monoclinic Mg2Cd2HgTeSe4 (100) (C2) (4.8 Å film) was studied in optB88-vdW, where its electron affinity χ equals 4.44 eV.

Within GGA-PBEsol, tetragonal PtNiGeSi (110) (P4mm) (4.7 Å film) is found to have a vacuum work function of 4.88 eV.

Within LDA, monoclinic YCI (C2/m) is found to have a mean atomic volume of 23.1 Å³ per atom. When it is measured, the volume is 24.03 Å³/atom (diffraction).

Within GGA-PBE, baddeleyite titanium(IV) oxide (100) (9.4 Å film) is found to have a valence band maximum below the vacuum level of 7.60 eV. As measured, TiO2 (phase not stated) has an ionisation energy of 7.3 eV.

A N-for-C substitution in tetragonal Si5C (I-4m2) (1 in 5) was studied in GFN1-xTB (tight binding), where its density of electronic states g(E) within roughly 0.4 eV on either side of the Fermi level equals 0.118 states/eV per atom.

Within HSE, alpha-quartz silicon(IV) oxide (0001) (P3221) (7.3 Å film) is found to have a theoretical band gap of 5.15 eV. In experiments on bulk SiO2 (quartz, P3121), the band gap is 9.0 eV (approximate).

trigonal Zn3CdCl6Br2 (P3m1) was studied in PBE+D3(BJ), where its ΔH_f equals -1.14 eV per atom.

Within rev-vdW-DF2, rhombohedral B2CTe (R3m) is found to have a density of electronic states g(E) within roughly 0.2 eV on either side of the Fermi level of 0.209 states/eV per atom and an average Fermi velocity of 8.258 10⁵ m/s.